Simulation summary

Q: What does AM05 give for the (010) surface of cadmium mercury telluride CdHg2Te3 (space group Imm2) (6.9 Å film)?
A: The IP is 4.96 eV.

Q: What does DFT-PBE give for C substituting for Ge (next to 4 Ge) in SiGe7 (space group P-43m) (1 in 56)?
A: The substitution energy E_sub is 2.22 eV.

Q: What does PBE+D3(BJ) give for LuScO2Br2 (space group P4mm)?
A: The a-axis lattice constant is 3.669 angstrom, the c-axis lattice parameter is 8.273 angstrom, the mass density is 6.140 g/cm^3, the average distance from each atom to its closest neighbor is 2.431 angstrom and the mean layer spacing is 8.273 angstrom.

Q: What does PET-OMat-S (machine-learned potential) give for neutral interstitial H in ordered In0.6Ga0.4Sb0.4As0.6 (space group Cm) (30-atom cell, from the pure elements)?
A: The defect formation enthalpy ΔH_f is 0.64 eV.

Task: estimate the HSE06@PBE result for a neutral Te vacancy (next to 3 Ge and 3 Sb) in a sheet of GST124 (28-atom cell) (remark: doubtful).
Answer: E_vac − E_CBM 4.02 eV

Task: estimate the DFT-PBEsol result for Se incorporated on the N sublattice (next to 2 In and 4 Sc) in ordered Sc0.5In0.5N (space group P4/mmm) (1 in 16).
Answer: substitution energy E_sub 2.39 eV

Task: estimate the DFT-PBEsol result for P incorporated on the C sublattice (3-fold site) in SnSi2CGe2 (space group P1) (1 in 6).
Answer: substitution energy E_sub -2.47 eV

Q: What does MACE-MPA-0 (machine-learned potential) give for a neutral S vacancy in lanthanum oxysulfide (space group C2/m) (under +1.2% of biaxial strain in the (10-10) plane, 30-atom cell, from the pure elements)?
A: The defect formation enthalpy ΔH_f is 4.63 eV.

Task: estimate the DFT-PBE result for the (10-10) surface of silicon carbide (space group P63/mmc) (9.9 Å film).
Answer: E_surf 2.98 J m-2
Measurements on SiC (hexagonal, P63mc) find a mean surface energy of 3 J/m².

Task: estimate the revPBE result for the (110) surface of TaC (space group F-43m) (8.5 Å film) (remark: doubtful: it includes the strain energy of another functional's geometry).
Answer: E_surf 2.07 J m-2
Measurements on TaC (phase not stated) find a mean surface energy of 1.29 J/m² (1373 K).

Task: estimate the DFT-PBE result for the (001) surface of ullmannite-type PdSbS (space group P213) (12.5 Å film).
Answer: IP 4.81 eV

Task: estimate the WC result for the (0001) surface of D019 Zr3Al (10.0 Å film).
Answer: DOS near E_F (about ±0.2 eV) 1.519 states/eV per atom

Q: What does PBE+D3(BJ) give for ordered In0.5Ga0.5Se (space group P-3m1)?
A: The a-axis lattice constant is 3.891 angstrom, the c-axis lattice parameter is 16.38 angstrom, the mass density is 5.296 g/cm^3, the average distance from each atom to its closest neighbor is 2.570 angstrom and the mean layer spacing is 8.189 angstrom.

Q: What does revPBE+D3(BJ) give for a 2D form of cadmium(II) chloride (space group R-3m) (4 layers)?
A: The E_vac − E_CBM is 4.14 eV.

Task: estimate the HSE06@PBE result for the (010) surface of ordered Mg0.25Cd0.75S0.5Se0.5 (space group Cm) (4.2 Å film).
Answer: E_vac − E_CBM 3.45 eV

Q: What does DFT-r2SCAN give for the (11-20) surface of PbHCl (space group P63/mmc) (7.8 Å film)?
A: The calculated band gap E_g is 1.33 eV.

Task: estimate the MACE-MPA-0+D3(BJ) (machine-learned potential) result for Sb incorporated on the Mo sublattice in MoSTe (space group P63mc) (1 in 8).
Answer: substitution energy E_sub 3.03 eV

Q: What does DFT-PBE give for SrPbZrTiO6 (space group Pmm2)?
A: The m_h* (harmonic average over directions) is 0.586 m_e.

Task: estimate the revTPSS result for the (110) surface of gallium(III) arsenide (8.0 Å film) (remark: doubtful: it includes the strain energy of another functional's geometry).
Answer: E_surf 0.59 J m-2
Experimentally, it has a surface energy of 0.76 J/m² (single crystal, (110) face, double cantilever beam).

Task: estimate the revPBE result for hcp elemental silver.
Answer: volume 18.6 Å³/atom
When Ag (P63/mmc) is measured, the volume is 17.81 Å³/atom (diffraction).

Q: What does HSE06@PBE give for the indium aluminum oxide InAlO3 (space group R32)?
A: The calculated widest DOS gap near the Fermi level E_F is 3.904 eV and the calculated ε(lowest unoccupied) − ε(highest occupied) is 3.904 eV.

Q: What does DFT-PBE give for ordered Ba0.5Sr0.5Zr0.5Ti0.5O3 (space group F-43m)?
A: The polycrystalline transverse sound velocity is 4.124 km/s and the Debye temperature from elastic constants is 568.0 K.

Q: What does PBE0 give for C incorporated on the N sublattice (next to 3 Al and 1 Sc) in ordered Sc0.5Al0.5N (space group R3m) (1 in 14) (remark: doubtful)?
A: The calculated widest DOS gap near the Fermi level E_F is 3.184 eV.

Task: estimate the DFT-r2SCAN result for a (11-20) film of TaNbC (about 9 Å thick, with Hf for the outermost Ta).
Answer: calculated band gap E_g 0.00 eV

Task: estimate the DFT-r2SCAN result for Ag substituting for Ni in NiTi (space group P21/m) (under -1.5% of biaxial strain in the (010) plane, 12.5% Ag).
Answer: DOS near E_F (about ±0.4 eV) 0.830 states/eV per atom

Task: estimate the DFT-PBEsol result for the (010) surface of lutetium(III) selenide (space group Immm) (8.3 Å film).
Answer: E_surf 0.47 J m-2

Task: estimate the r2SCAN+D4 result for a 2D form of Sb2Se2Te (space group R-3m) (3 layers).
Answer: cleavage energy E_cl 0.27 J m-2

Q: What does LDA (VWN) give for a 2D form of platinum(IV) sulfide (space group P-3m1) (5 layers) (remark: doubtful: the gap is so narrow that the bands may be inverted)?
A: The electron effective mass m* is 0.35 m_e.

Q: What does TPSS give for a neutral Hf vacancy in intermetallic HfRh3 (space group Pm-3m) (32-atom cell, Rh-rich) (remark: doubtful: it includes the strain energy of another functional's geometry)?
A: The defect formation enthalpy ΔH_f is 3.39 eV.

Q: What does DFT (LDA) give for Sb incorporated on the Zr sublattice in hafnium zirconium sulfide HfZr2S6 (space group C2/m) (16.7% Sb) (remark: doubtful)?
A: The total spin magnetic moment of the cell is 0.002 μ_B and the maximum atom-resolved spin moment is 0.000 μ_B.

Task: estimate the DFT-PBE result for a neutral B interstitial in MgPt2In3 (space group R3m) (24-atom cell).
Answer: largest displacement magnitude among host-lattice atoms 0.639 angstrom

Q: What does DFT-r2SCAN give for Fe incorporated on the Ti sublattice in ordered Sr0.5Ca0.5TiO3 (space group Cmcm) (25% Fe) (remark: doubtful)?
A: The calculated widest DOS gap near the Fermi level E_F is 0.347 eV.